First-principles data

formula; space group; case; functional; remark; result; experiment
TiLaO3; No. 167; -; DFT (PBEsol); -; volume per atom 12.0 Å^3/atom; TiLaO3 (Pm-3m): volume 12.05 Å³/atom (diffraction)
SnHfS2Se2; No. 156; -2.25% uniaxial strain parallel to [11-20]; SevenNet-l3i5+D3(BJ) (machine-learned potential); -; volume per atom 23.7 Å^3/atom; -
Ta2NbTi2C5; No. 44; -; LAK; -; density of states within about 0.2 eV of the Fermi energy 0.312 states/eV per atom; -
MgPb; Pmma; +3% biaxial strain in the (001) plane, other dimensions held; EAM (force field); "doubtful: it relaxed to a cell whose proportions differ from the given one's by over 8%; without LO-TO splitting"; highest optical phonon frequency at Γ 165 1/cm; -
Y2ScInN4; I-4m2; -; DFT (PBE); -; volume per atom 13.6 Å^3/atom; -
ordered SrHf0.5Ti0.5O3; No. 225; under biaxial strain of +0.8% in the (001) plane; DFT (PBEsol); -; volume per atom 12.9 Å^3/atom; -
matlockite (PbFCl); No. 129; under biaxial strain of -2.25% in the (001) plane; DFT-LDA; -; "strain-induced change in total energy 5.469 meV per atom; average in-plane stress (σxx + σyy)/2 (tensile > 0) -2.073 GPa"; -
NiCo5Fe4; No. 123; +3% uniaxial strain parallel to [100]; EAM (force field); -; volume per atom 11.3 Å^3/atom; -